Calculations on BaCo2Sn2 (I4/mmm) with SevenNet-l3i5 (machine-learned potential) (remark: without LO-TO splitting) yield a highest zone-center phonon frequency of 184 cm⁻¹. With PBEsol, we obtain for In3Al2P2Sb3 (R3m) (+3% strain along the [1-100] axis, no transverse cell relaxation) (remark: without LO-TO splitting) a highest zone-center phonon frequency of 397 cm⁻¹. Calculations on FePt2Zn (P4/mmm) with SOGGA (remark: without LO-TO splitting) yield a highest zone-center phonon frequency of 269 cm⁻¹. Calculations on Sn5SSe2Te2 (R-3m) with r²SCAN (remark: without LO-TO splitting) yield a highest zone-center phonon frequency of 194 cm⁻¹. With PET-OMAD-S (machine-learned potential), we obtain for Mg4YSc3Ir2 (Amm2) (-2.25% (010) biaxial strain) (remark: without LO-TO splitting) a highest zone-center phonon frequency of 265 cm⁻¹. Calculations on Ba3SrNb2O9 (P-3m1) (-1.5% biaxial strain in the (10-10) plane) with PBEsol (remark: without LO-TO splitting) yield a highest zone-center phonon frequency of 833 cm⁻¹. Calculations on GdScO3 (Pnma) (-1% strain applied along the [001] axis) with PBEsol (remark: without LO-TO splitting) yield a highest zone-center phonon frequency of 657 cm⁻¹. In experiments on unstrained GdScO3 (Pnma), the highest zone-centre phonon is 669 cm⁻¹ (single crystal, polarized Raman scattering at room temperature). Calculations on Mg4Rh3Ni (R-3m) with PBEsol (remark: without LO-TO splitting) yield a highest zone-center phonon frequency of 328 cm⁻¹. With SevenNet-0 (machine-learned potential), we obtain for VN (P-62m) (on the lattice of TiN) (remark: without LO-TO splitting) a highest zone-center phonon frequency of 467 cm⁻¹. Calculations on Mn4InAl (Cmmm) with HSE06 (remark: doubtful: it relaxed to a cell whose proportions differ from the given one's by over 8%; without LO-TO splitting) yield a highest zone-center phonon frequency of 364 cm⁻¹. Calculations on Ag2HgSiSTe3 (Cm) with HSE06 (remark: without LO-TO splitting) yield a highest zone-center phonon frequency of 534 cm⁻¹. Calculations on NaYBi2O6 (R3) with SevenNet-0 (machine-learned potential) (remark: without LO-TO splitting) yield a highest zone-center phonon frequency of 450 cm⁻¹. With PBEsol, we obtain for MgTi5 (P-6m2) (at 10 GPa) (remark: without LO-TO splitting) a highest zone-center phonon frequency of 318 cm⁻¹. Calculations on BaLaAgS3 (Cmcm) with r²SCAN (remark: without LO-TO splitting) yield a highest zone-center phonon frequency of 267 cm⁻¹. With PBEsol, we obtain for AuGaSSe (I212121) (with the lattice vectors of AgGaSSe) (remark: without LO-TO splitting) a highest zone-center phonon frequency of 321 cm⁻¹. With PBEsol, we obtain for CaBe2PAs (I4mm) (remark: without LO-TO splitting) a highest zone-center phonon frequency of 553 cm⁻¹. Calculations on HfTi3CN3 (Pm-3m) with HSE06 (remark: without LO-TO splitting) yield a highest zone-center phonon frequency of 622 cm⁻¹. Calculations on RuNi3Al4 (P4/mmm) with MACE-MPA-0 (machine-learned potential) (remark: without LO-TO splitting) yield a highest zone-center phonon frequency of 363 cm⁻¹. Calculations on Ti4CN3 (Cmmm) with PET-OMAD-S (machine-learned potential) (remark: without LO-TO splitting) yield a highest zone-center phonon frequency of 710 cm⁻¹. With MACE-MPA-0 (machine-learned potential), we obtain for Ga3AlSb3As (Pm) (remark: without LO-TO splitting) a highest zone-center phonon frequency of 305 cm⁻¹. Calculations on Ir3PtAl4 (Pmmm) with HSE06 (remark: without LO-TO splitting) yield a highest zone-center phonon frequency of 339 cm⁻¹. With PET-OMat-S+D3(BJ) (machine-learned potential), we obtain for B1 GaN (-3% (111) biaxial strain) (remark: without LO-TO splitting) a highest zone-center phonon frequency of 294 cm⁻¹. Measurements on unstrained GaN (F-43m) find a highest zone-centre phonon of 552 cm⁻¹. With PET-OMAD-S (machine-learned potential), we obtain for Sc3Pd2Zn3 (P-62m) (remark: without LO-TO splitting) a highest zone-center phonon frequency of 274 cm⁻¹. Calculations on SrLaO4 (Cm) (+2.25% (100) biaxial strain) with r²SCAN (remark: without LO-TO splitting) yield a highest zone-center phonon frequency of 1024 cm⁻¹.